Computed values

Formula; Symmetry; Case; experimental value; Functional; Remark; Valence band maximum below the vacuum level [eV]
wolframite InTaO4; P2/c; (001) surface, 10.4 Å film; -; optB88-vdW; -; 6.8
ZnSnO₃(100) surface; #12; 12.6 Å slab; -; PBE+D3; -; 6.1
BiVO4; P4/nbm; (100) surface, 5.6 Å film; -; PBE; -; 7.6
B₂CSe; #160; free-standing 2D crystal, 1-layer; -; HSE06@PBE; doubtful; 4.2
GeP; -; free-standing 2D crystal; -; PBEsol; -; 5.7
Pb₂Si₃C₅(100) surface; #5; 7.5 Å slab; -; PBE; -; 3.7
ZnSe; -; (110)-oriented film, approximately 12 Å thick, with O on the outermost Se sites; -; HSE06@PBE; -; 5.8
In₂AlP₂As(112̄0) surface; #156; 4.2 Å slab; -; HSE06@PBE; -; 5.9
MgZn₄S₅(100) surface; #82; 4.3 Å slab; -; PBE0@PBE; -; 7.5
InAlN₂(100) surface; #33; 11.5 Å slab; -; PBE+D3(BJ); -; 5.1
InI; Cmcm; sheet, 3 layers; -; rev-vdW-DF2; -; 4.9
SnSiO₄(100) surface; #113; 9.1 Å slab; -; PBE; -; 7.4
A-type Lu2O3; P-3m1; (0001) surface, 5.8 Å film; -; PBE; -; 6.6
GdInN2; R-3m; (11-20) surface, 5.2 Å film; -; HSE06+D3(BJ); -; 3.9
alpha-CuInSe₂(110) surface; -; 6.1 Å slab; CuInSe2 (I-42d): ionisation energy 5.65 eV (single crystal, (011) face, photoelectron spectroscopy); PBEsol; -; 5.2
Bi2Sb4Se9; -; sheet; -; optB88-vdW; -; 5.8